## Pt2GeSi (space group Pmc21), (010) surface, 12.0 Å film
DFT (PBE) results
remark: doubtful
electronic DOS in a window of about ±0.2 eV centered on the Fermi energy: 0.422 states/eV per atom

## Hf3TiSe8 (space group P2/m), Br substituting for Se (site 3 of 4), 1 in 16
PBE+D3(BJ) results
substitution energy E_sub: -0.4 eV

## GaAl2B3N3As3 (space group P-62m, #189)
optB88-vdW results
mean atomic volume: 16 Å3/atom

## HfSiC2 (space group P3m1), Al substituting for Si (site 1 of 2), 1 in 8
SevenNet-0+D3(BJ) (machine-learned potential) results
substitution energy E_sub: 1.2 eV

## Pd (111) surface (space group Fm-3m, #225), 4.5 Å thick layer
LDA (VWN) results
remark: doubtful: it includes the strain energy of another functional's geometry
specific surface energy: 1.9 J/m²
lab value: Pd (fcc, Fm-3m): mean surface energy 2.1 J/m²

## AgLiF2 (space group I-42d, #122)
r2SCAN meta-GGA results
calculated bandgap: 1.7 eV

## AuCu2Sn3 (space group C2/m), (110) surface, 8.2 Å film
DFT (PBEsol) results
calculated bandgap: 0.0 eV

## AlB2, (11-20)-oriented film, about 8 Å thick, with magnesium in place of the outermost aluminum
DFT (PBEsol) results
WF: 4.3 eV

## HfGe2Si3N8 (space group C2), neutral Si vacancy (site 1 of 2), 28-atom cell, from the pure elements
DFT-LDA results
remark: doubtful: it includes the strain energy of another functional's geometry
formation energy E_f: 6.3 eV

## ScAlNb2O8 (space group C222)
DFT (PBEsol) results
energy of mixing ΔE_mix (reference states: AlNbO4 and ScNbO4, both in space group I-4m2): 13.90 meV atom⁻¹

## Zn6P3I2Br (space group P31m, #157)
PET-OMAD-S (machine-learned potential) results
shear modulus (VRH average): 12.90 GPa
E_Hill: 33.99 GPa
maximum phonon frequency at Γ (simulation cell): 382.1 cm⁻¹
energy of mixing ΔE_mix (reference states: Zn2PI and Zn2PBr, both in space group P3m1): -1.843 meV atom⁻¹
Hill-averaged Poisson ratio: 0.318
longitudinal acoustic velocity (polycrystalline average): 3.233 km/s

## CuPt-ordered GaAs0.5Sb0.5 (11-20) surface (space group R3m, #160), 4.2 Å thick layer
revPBE results
ionization potential (IP): 4.8 eV

## SnHfS4 (110) surface (space group Imma, #74), 5.1 Å thick layer
DFT (PBEsol) results
mean NN distance: 2.402 Å
slab thickness d between the centres of the outermost atoms: 3.489 Å
closest atom–atom distance: 2.369 Å

## Na2Cu2TeO6 (space group C2/m), neutral Na vacancy, 33-atom cell
r2SCAN meta-GGA results
mean outward displacement of first-shell atoms from the defect site: 0.053 Å
greatest distance moved by any host atom: 0.237 Å

## body-centered cubic Au (110) surface, 4.6 Å thick layer
DFT (PBEsol) results
specific surface energy: 1.1 J/m²
lab value: Au (Fm-3m): mean surface energy 1.39 J/m² (at the melting point)

## NiPdSi2 (100) surface (space group Pmn21, #31), 10.2 Å thick layer
DFT (PBE) results
specific surface energy: 1.5 J/m²

## CuNaO (space group I4/mmm, #139)
r2SCAN meta-GGA results
E_f: -1.1 eV atom⁻¹

## AlFeMo (space group I4mm, #107)
DFT (PBEsol) results
mean atomic volume: 13 Å3/atom

## ordered Hg0.5Zn0.5S0.75Se0.25 (11-20) surface (space group P3m1, #156), 8.2 Å thick layer
DFT (PBE) results
electron affinity χ: 4.6 eV

## AlInGa4P4As2 (space group Cm)
r2SCAN meta-GGA results
calculated bandgap: 1.7 eV

## WSeTe, substitutional In impurity at the W site in a sheet, 1/12 substitution
MACE-MPA-0+D3(BJ) (machine-learned potential) results
substitution energy E_sub: 1.5 eV

## ordered Mg0.25Zn0.75O (11-20) surface (space group P3m1, #156), 6.5 Å thick layer
vdW-DF results
calculated direct gap Eg,dir: 2.154 eV
lab value: Mg0.25Zn0.75O (alloy, wurtzite, P63mc): band gap 3.8 eV (film, 300 K, optical absorption)

## D1a Ni4Mo (110) surface, 4.1 Å thick layer
PET-OMat-S (machine-learned potential) results
specific surface energy: 2.6 J/m²

## MAX-phase Ti2CGe
DFT (PBEsol) results
electronic DOS in a window of about ±0.4 eV centered on the Fermi energy: 0.398 states/eV per atom